compound	space group	case	method	remark	compression modulus [GPa]	experiment
CaMgAu4	F-43m, cubic	-	SevenNet-0 (machine-learned potential)	-	89	-
HfTi5Sn2O	Cm	-	SevenNet-0 (machine-learned potential)	-	121	-
BeCdHgTe3	P3m1	-	DFT (PBEsol)	-	45	-
CdClI	C2/m, monoclinic	-	rev-vdW-DF2	-	19	-
AgCuIn2Bi4	P3m1	-	PET-OMat-S (machine-learned potential)	-	44	-
BiSbO4 (bismuth antimonate)	I4_1/amd, tetragonal	-	DFT (PBEsol)	-	116	-
Li2TiBr6	P-31m, trigonal	using the Li2HfBr6 cell parameters	rev-vdW-DF2	-	12	-
ordered Cd0.5Hg0.5S0.5Te0.5	P3m1, trigonal	-	DFT-LDA	-	52	-
K2MgZrSe3S	P1, triclinic	-	PET-OMat-S (machine-learned potential)	-	39	-
Mg3Hg3Se5Te	P3m1	-	MACE-MPA-0 (machine-learned potential)	-	40	-
Mn2NiAl3	P4/mmm	-	MACE-MPA-0 (machine-learned potential)	-	138	-
BaIn4O7	Pmmn, orthorhombic	-	SevenNet-l3i5 (machine-learned potential)	-	74	-
CrFe2Si3	Cmmm, orthorhombic	-	DFT-LDA	doubtful: it relaxed to a cell whose proportions differ from the given one's by over 8%	213	-
Sr4CaHg	P4/mmm, tetragonal	-	HSE06 hybrid DFT	-	15	-
AlB2-type titanium diboride	P6/mmm, hexagonal	-	PET-OMat-S (machine-learned potential)	-	248	bulk modulus 252 GPa (hexagonal, from single-crystal elastic constants)
Rh7Au2	P-31m, trigonal	-	SevenNet-l3i5 (machine-learned potential)	-	217	-
RbPtO6I	P312, trigonal	using the KPtO6I cell parameters	MACE-MPA-0 (machine-learned potential)	-	58	-
Re5In	Cmmm	-	DFT (PBEsol)	-	298	-
LaHAt2	R3m, rhombohedral	using the LaFAt2 cell parameters	vdW-DF2	-	15	-
Sr2CaIrS6	P2_1/c, monoclinic	-	PET-OMat-S (machine-learned potential)	-	50	-
TiV4Mo	Cmmm, orthorhombic	-	PET-OMat-S (machine-learned potential)	-	162	-
HfWMn4	F-43m, cubic	-	SevenNet-l3i5 (machine-learned potential)	-	229	-
Rb2Cd2SbBi	P4mm, tetragonal	-	PET-MAD-S 1.6 (machine-learned potential)	-	20	-
C6At6	P2_1/c, monoclinic	-	rVV10	-	24	-
ordered NaSbTe0.5Se1.5	P1, triclinic	-	PET-OMat-S+D3(BJ) (machine-learned potential)	-	25	-
Y2C (diyttrium carbide)	R-3m, rhombohedral	-	r2SCAN meta-GGA	-	66	-
Pd6Pt	C2/m, monoclinic	-	r2SCAN meta-GGA	-	198	-
Sr2IrPtSi2	P-4m2, tetragonal	-	BLYP	-	33	-
NiMn2S4	C2/m, monoclinic	-	PET-OMat-S (machine-learned potential)	not the ground state	102	-
MoP2 (molybdenum diphosphide)	C2/m, monoclinic	-	r2SCAN meta-GGA	-	186	MoP2 (Cmc21): bulk modulus 238 GPa (equation-of-state fit to compression data)
AgCu2AlTe4	I-42m, tetragonal	-	DFT (PBEsol)	-	58	-
FeCo2Pd	P3m1, trigonal	-	EAM (force field)	-	164	-